DFT results

* orthorhombic TlCuHfSe<sub>3</sub> (Cmcm, #63), temperature: 600, carriers: electrons, doping: 19: r²SCAN's bands with HSE06's correction to the gap (with spin-orbit coupling) calculated band gap with spin-orbit coupling 1.21 eV
* cubic ZnRh<sub>2</sub>Se<sub>4</sub> (Fd-3m, #227), temperature: 600, carriers: electrons, doping: 19: r²SCAN's bands with HSE06's correction to the gap (with spin-orbit coupling) calculated band gap with spin-orbit coupling 1.28 eV
* monoclinic Ac<sub>2</sub>Zr<sub>2</sub>TaNbO<sub>12</sub> (P2, #3): PBE0 calculated band gap with spin-orbit coupling 5.94 eV, density 6.76 g/cm³, energy above competing phases 43 meV/atom
* marcasite FeTe<sub>2</sub>, temperature: 300, carriers: electrons, doping: 19: r²SCAN's bands with HSE06's correction to the gap (with spin-orbit coupling) calculated band gap with spin-orbit coupling 1.06 eV; vs expt.: band gap 0.92 eV (thermal gap)
* In2S3 (Fddd), temperature: 300, carriers: electrons, doping: 19: r²SCAN's bands with HSE06's correction to the gap (with spin-orbit coupling) calculated band gap with spin-orbit coupling 1.84 eV; vs expt.: In2S3 (β, I41/amd): band gap 2.1 eV (indirect)
* orthorhombic Ge<sub>2</sub>SeS (Pmc2<sub>1</sub>, #26): derived from HSE06 and from r²SCAN's bands fitted to HSE06's (with spin-orbit coupling) calculated band gap with spin-orbit coupling 1.36 eV; vs expt.: Ge2SeS (alloy, Pnma): band gap 1.28 eV (optical absorption)
* rhombohedral LiAlW<sub>7</sub>Si<sub>13</sub>N<sub>28</sub> (R3, #146): HSE06 hybrid DFT calculated band gap with spin-orbit coupling 2.87 eV
* Zr7TiNb8O24N8 (P1): HSE06 hybrid DFT calculated band gap with spin-orbit coupling 3.00 eV, energy above competing phases 24 meV/atom
* triclinic Hf<sub>7</sub>TiO<sub>16</sub> (P1, #1): HSE06 hybrid DFT calculated band gap with spin-orbit coupling 4.74 eV
* triclinic La<sub>8</sub>LuSc<sub>5</sub>Al<sub>2</sub>O<sub>24</sub> (P-1, #2): HSE06 hybrid DFT calculated band gap with spin-orbit coupling 6.03 eV
* monoclinic CaSnTe<sub>2</sub> (C2/c, #15), gap: HSE06, wavelength: 1064, thickness: 500: HSE06 (with r²SCAN's spin-orbit coupling added) calculated band gap with spin-orbit coupling 1.56 eV, calculated excess of the least direct gap over the band gap with spin-orbit coupling 0.08 eV
* orthorhombic TiGe<sub>7</sub>O<sub>16</sub> (Fmmm, #69): HSE06 hybrid DFT calculated band gap with spin-orbit coupling 3.81 eV, density 5.97 g/cm³, energy above competing phases 17 meV/atom